Simulation summary

CaMg₂Cd₃ intermetallic (P4/mmm) was studied in optPBE-vdW, where its atomic volume equals 24 Å^3/atom. HfMnRuRh intermetallic (F4̄3m) was studied in LDA, where its atomic volume equals 15 Å^3/atom. ordered Sn₀.₂₅Si₀.₃₇₅Ge₀.₃₇₅ (Cm) was studied in r2SCAN, where its atomic volume equals 24 Å^3/atom. As measured, CaTiO3 (Pnma) has a volume of 11.17 Å³/atom (298 K, diffraction). orthorhombic calcium titanate (Pnma) was studied in HSE06, where its atomic volume equals 11 Å^3/atom. Within GAM, ordered BeS₀.₅Te₀.₅ (I4̄2d) (+1.2% isotropic strain within the (001) plane) is found to have an atomic volume of 19 Å^3/atom. ordered W₀.₅Mo₀.₅Ge₂ (P4/mmm) was studied in PET-OMat-S (machine-learned potential), where its atomic volume equals 15 Å^3/atom. Within HISS, ordered Zr₀.₅Ti₀.₅Zn₅ (C2/m) is found to have an atomic volume of 15 Å^3/atom. Sc₂CoAl₈ intermetallic (P4/mmm) was studied in r2SCAN, where its atomic volume equals 16 Å^3/atom. In the lab, CdO (Fm-3m) shows a volume of 12.94 Å³/atom (diffraction). cadmium oxide (R3m) was studied in PBE0, where its atomic volume equals 16 Å^3/atom. Within PBEsol+U, BaMoSbO₆ (P312) is found to have an atomic volume of 16 Å^3/atom. ScHfMo₄ intermetallic (F4̄3m) (at 10 GPa) was studied in LDA, where its atomic volume equals 16 Å^3/atom. Within GAM, Pt₃Au₆ZnHg₂ intermetallic (Cmm2) is found to have an atomic volume of 18 Å^3/atom. In₄NP₃ (R3m) (+2% isotropic strain within the (0001) plane) was studied in GFN1-xTB (tight binding), where its atomic volume equals 25 Å^3/atom. Ta2CoAl3 (R-3m) (at 7.5 GPa) was studied in MACE-MPA-0 (machine-learned potential), where its atomic volume equals 14 Å^3/atom. RuRhSn₄ intermetallic (I422) was studied in PBEsol, where its atomic volume equals 19 Å^3/atom. ordered Na₀.₅Li₀.₅AgSrS₂ (Cm) was studied in optB88-vdW, where its atomic volume equals 23 Å^3/atom.